Simulation summary

crystal  symmetry  case  experiment  functional  remark  result
rhombohedral Pd3Bi2S2  R-3m, rhombohedral  neutral Bi antisite on the S site, 28 atoms/cell  -  PBEsol  -  density of states N(E) averaged over approximately EF ± 0.4 eV 0.389 states/eV per atom
Bi4AsTe4Cl  C2/m  sheet, 2 layers  -  PBE+D3(BJ)  -  cleavage energy 0.46 J m-2
monoclinic zinc germanium dinitride (ZnGeN2)  P2_1/c, monoclinic  -  ZnGeN2 (beta-NaFeO2-type orthorhombic, Pna21): band gap = 3.4 eV (powder, UV-vis diffuse reflectance)  PBEsol  -  computed band gap 1.63 eV
monoclinic In3GaTe2Se2  Cm, monoclinic  atomically thin sheet, 2L  -  r2SCAN+D4  -  computed band gap 1.15 eV
monoclinic FeCoB2  P2_1/m, monoclinic  -  -  PET-OMat-S (machine-learned potential)  without LO-TO splitting  top zone-centre optical mode 727 cm^-1
indium mononitride (InN)  -  neutral vacant In site, supercell of 36 atoms, under indium-rich conditions  -  MACE-MPA-0 (machine-learned potential)  -  ΔEf 4.39 eV
monoclinic ordered Zr0.5Hf0.5Si  P2_1/m, monoclinic  Ga replacing Si (next to 3 Hf, 2 Si and 4 Zr), 1-in-16 replacement  -  r²SCAN  -  density of states N(E) averaged over approximately EF ± 0.4 eV 0.277 states/eV per atom
Sr3AsBr3  Pm-3m  -  -  PBEsol  -  me* 0.37 m0
monoclinic NaOH  P21/m  (010) surface, 5.1 Å film  -  PBEsol  -  slab thickness between the outermost nuclei 4.598 Å; shortest interatomic distance 0.974 Å
rhombohedral Cd3HgZn4Se8  R3m, rhombohedral  -  -  MACE-MPA-0 (machine-learned potential)  -  C44 14.61 GPa; highest Γ-point phonon frequency of the simulation cell 192.9 cm^-1; alloy formation enthalpy from the R3m parent compounds CdZnSe2 and HgZnSe2 0.251 meV atom⁻¹; Poisson's ratio (Voigt–Reuss–Hill average) 0.336; vL (polycrystal) 3.533 km s⁻¹; S-wave velocity of the polycrystalline material 1.758 km s⁻¹
trigonal Hg2ZnS2Se(11-20) slab  P3m1, trigonal  4.2 Å slab  -  LDA  doubtful: it includes the strain energy of another functional's geometry  surface energy γ 0.34 J m-2
monoclinic yttrium sesquioxide(100) slab  -  18.2 Å slab  Y2O3 (monoclinic, C2/m): mean surface energy = 2.78 J/m² (surface enthalpy)  PBEsol  -  surface energy γ 1.22 J m-2
orthorhombic VNbO4(100) slab  Imm2, orthorhombic  6.0 Å slab  -  optB88-vdW  doubtful: it includes the strain energy of another functional's geometry  surface energy γ 0.58 J m-2
monoclinic Zr8C3N5  Cm, monoclinic  O replacing N (site 2 of 5), dopant: O, 10%  -  r²SCAN  -  density of states N(E) averaged over approximately EF ± 0.4 eV 0.258 states/eV per atom
monoclinic ordered Sn1.5Si1.5N4  Pm, monoclinic  Al replacing Si (site 1 of 3), 1-in-6 replacement  -  r²SCAN  -  cell spin magnetic moment 1 μB; highest spin moment of any atom 0.182 μB
vacancy-ordered double perovskite cesium hexachlorotellurate(IV)  -  (111) surface plane, 12.1 Å slab  -  r²SCAN  -  surface energy γ 0.08 J m-2
tetragonal TiCu  P4/nmm, tetragonal  neutral Ti antisite on the Cu site, Cu-rich chemical potentials, 32 atoms per supercell, biaxial ε∥ = -1.5% in (001)  -  revPBE  doubtful: it includes the strain energy of another functional's geometry  ΔEf 1.96 eV
monoclinic AlBN2  Cm, monoclinic  C replacing N (site 5 of 6), 1-in-18 replacement  -  rev-vdW-DF2  -  substitution energy 3.95 eV
monoclinic indium(II) selenide  -  atomically thin sheet, 3L  -  PBE+D3  -  valence band maximum below the vacuum level 5.43 eV
trigonal elemental sulfur (S)  P3_121, trigonal  neutral vacancy, 24-atom supercell, referenced to the pure elements  -  PBE  doubtful: it includes the strain energy of another functional's geometry  ΔEf 0.98 eV
alpha-ditantalum carbide  -  neutral vacant Ta site, C-rich chemical potentials, 27 atoms per supercell, biaxial ε∥ = -1.5% in (0001)  -  PBE  doubtful: it includes the strain energy of another functional's geometry  ΔEf 3.98 eV
tetragonal CsMn2P2  I4/mmm, tetragonal  As replacing P, dopant: As, 25%  -  PBEsol  -  cell length a 3.766 Å; lattice constant c 14.66 Å; mean dopant–neighbour distance over the 4 closest atoms 2.361 Å; relative variation of the volume per atom 1.948 %
monoclinic ordered In0.5Ga0.5Se  Cm, monoclinic  atomically thin sheet, 1-layer-thick film  -  HSE06@PBE  -  computed band gap 2.41 eV
rhombohedral GaBAsSb(11-20) slab  R3m, rhombohedral  7.7 Å slab  -  WC  -  electron affinity 4.32 eV